Simulation summary

SevenNet-l3i5+D3(BJ) (machine-learned potential) gives rhombohedral Bi2Se3 (No. 166) a volume of 28.3 Å³ per atom. When it is measured, the volume is 28.38 Å³/atom (diffraction). WC gives the (1 1 1) surface plane of cubic Mg2Ge (film thickness 7.3 Å) an electron affinity of 2.72 eV. revTPSS predicts that Al5BN4P2 (No. 156) has a density of states within about 0.4 eV of the Fermi level of 0.115 states/eV per atom. r2SCAN+rVV10 gives the (1 1 0) surface plane of TiCoCuAl (No. 99) (film thickness 5.9 Å) a density of states within about 0.2 eV of the Fermi level of 0.552 states/eV per atom. GGA-PBE gives AgTe2Se (No. 139) a volume of 26.4 Å³ per atom. GGA-PBE gives the neutral V_Pd defect in PdTeSe (No. 156) (27-atom cell, chemical potentials of the pure elements) a formation energy of 1.32 eV. LDA gives a sheet of SnBiSbTe4 (R3m) (2 layers) an ionization potential of 4.94 eV. LDA predicts that the neutral V_Se defect (site 1 of 2) in NbSe2 (No. 194) (in the niobium-rich limit, using a cell of 36 atoms) (remark: doubtful: it includes the strain energy of another functional's geometry) has a formation energy of 0.72 eV. revPBE+D3(BJ) gives a 2D slab of Sb2Te3 (No. 62) (2-layer-thick film) a cleavage energy of 0.88 J/m². PET-MAD-S 1.6 (machine-learned potential) predicts that the neutral V_S defect in sphalerite (ZnS) (in the zinc-rich limit, using a cell of 32 atoms) has a formation energy of 1.94 eV. r²SCAN predicts that ordered In0.8Al0.2P (No. 160) (remark: doubtful: it includes the strain energy of another functional's geometry) has a formation energy of -0.42 eV per atom. GGA-PBEsol gives the (0 1 0) surface plane of M'-YTaO4 (film thickness 16.3 Å) an electron affinity of 3.52 eV. GGA-PBEsol gives a neutral P-on-In antisite in InGaP2 (P3m1) (36-atom cell, from the pure elements) a formation energy of 1.67 eV. r²SCAN predicts that Co2CrSi Heusler alloy has a calculated band gap of 0.00 eV. PET-OMAD-S (machine-learned potential) gives Nb3B2 (P4/mbm) a volume of 12.4 Å³ per atom. GGA-PBEsol gives Na2Cd3Se2S2 (No. 35) a volume of 26.0 Å³ per atom. revTPSS predicts that Zn substituting for Si (next to 2 Mo, 6 Si and 4 Ti) in TiMoSi2 (Pmm2) (1 in 16) (remark: doubtful: it includes the strain energy of another functional's geometry) has a substitution energy of 1.12 eV. MACE-MPA-0 (machine-learned potential) predicts that the (0001) surface plane of Fe2O3 (No. 167) (film thickness 4.4 Å) has a surface energy of 0.91 J/m². In the lab, Fe2O3 (haematite, R-3c) shows a mean surface energy of 1.357 J/m² (surface free energy in vacuo). HSE06@PBE predicts that a 2D slab of ordered SnS1.25Se0.75 (No. 6) (layer number N = 1) (remark: doubtful) has an ionization potential of 6.60 eV. LDA gives ordered Sn0.5Ge0.5S (No. 8) a formation energy of -0.40 eV per atom. GGA-PBE gives the (0 0 1) surface plane of W2MoSi6 (No. 21) (film thickness 13.2 Å) (remark: doubtful: it includes the strain energy of another functional's geometry) a surface energy of 2.03 J/m². GGA-PBEsol gives the O_N defect (site 3 of 4) in Ti4VCN4 (No. 160) (dopant: O, 25%) a density of states within about 0.4 eV of the Fermi level of 0.504 states/eV per atom, a spin polarisation near the Fermi level of 18.73 %, a net spin moment of the cell of 1.441 μB and a largest spin moment on one atom of 1.324 μB. GGA-PBE gives the (0 0 1) surface plane of CrB-type NbB (film thickness 9.5 Å) a density of states within about 0.2 eV of the Fermi level of 0.306 states/eV per atom. GGA-PBE predicts that the (0 1 0) surface plane of orthorhombic PtSi (No. 62) (film thickness 3.6 Å) has a density of states within about 0.2 eV of the Fermi level of 0.599 states/eV per atom.